crystal & symmetry & case & theory & remark & result & experiment \\
\hline
Zn7Se2Te5 & R3m & -2.4% biaxial strain in the (0001) plane & revTPSS & - & directional harmonic mean hole mass ⟨1/mh*⟩⁻¹ 0.243 m_e & - \\
alpha-SnSe & - & +1.5% shear strain between [001] and [100] & LDA & - & directional harmonic mean hole mass ⟨1/mh*⟩⁻¹ 0.246 m_e & unstrained SnSe (orthorhombic Pnma (layered, black-phosphorus-like)): hole mass 0.2 m_e (Shubnikov-de Haas oscillations) \\
TaLi3O4 & #31 & - & PBEsol & doubtful & directional harmonic mean hole mass ⟨1/mh*⟩⁻¹ 3.569 m_e & - \\
Al2InScO6 & #146 & - & mBJ & - & directional harmonic mean hole mass ⟨1/mh*⟩⁻¹ 2.946 m_e & - \\
W2Mo2S3Te5 & Pm & +1.5% uniaxial strain along [100], other dimensions held & optB88-vdW & - & directional harmonic mean hole mass ⟨1/mh*⟩⁻¹ 1.633 m_e; strain energy Es 2.354 meV atom⁻¹; applied uniaxial stress (σ > 0 for tension) 2.045 GPa & - \\
Al3InN4 & #156 & at 8 GPa & PBE & - & directional harmonic mean hole mass ⟨1/mh*⟩⁻¹ 0.754 m_e & - \\
V2CaO6 & #12 & at 3 GPa & r2SCAN & - & directional harmonic mean hole mass ⟨1/mh*⟩⁻¹ 2.277 m_e & - \\
alpha-CsReO4 & I41/amd & - & vdW-DF & doubtful & directional harmonic mean hole mass ⟨1/mh*⟩⁻¹ 4.000 m_e & - \\
Al3Ga5N8 & #156 & - & r2SCAN+rVV10 & - & directional harmonic mean hole mass ⟨1/mh*⟩⁻¹ 0.804 m_e & - \\
GdGa3O6 & #8 & - & PBEsol & - & directional harmonic mean hole mass ⟨1/mh*⟩⁻¹ 1.467 m_e; maximum spin magnetic moment on a single atom 6.769 μ_B & - \\
CdHgBr4 & - & sheet & PBE & doubtful & directional harmonic mean hole mass ⟨1/mh*⟩⁻¹ 0.974 m_e & - \\
Mg3H4O5 & P-3m1 & +1% uniaxial strain along [1-100] & rev-vdW-DF2 & - & directional harmonic mean hole mass ⟨1/mh*⟩⁻¹ 1.399 m_e; strain energy Es 0.320 meV atom⁻¹; applied uniaxial stress (σ > 0 for tension) 1.639 GPa & - \\
VCd2AsO7 & #12 & C2/m order with 100% unlike pairs & PBEsol+U & - & directional harmonic mean hole mass ⟨1/mh*⟩⁻¹ 2.027 m_e & - \\
Mg4SSe2Te & #8 & - & LDA & doubtful & directional harmonic mean hole mass ⟨1/mh*⟩⁻¹ 0.665 m_e & - \\
CuNa2F4 & #14 & +0.75% biaxial strain in the (100) plane & PBEsol & doubtful & directional harmonic mean hole mass ⟨1/mh*⟩⁻¹ 7.779 m_e & - \\
NbGaO4 & #26 & - & PBE & - & directional harmonic mean hole mass ⟨1/mh*⟩⁻¹ 2.422 m_e & - \\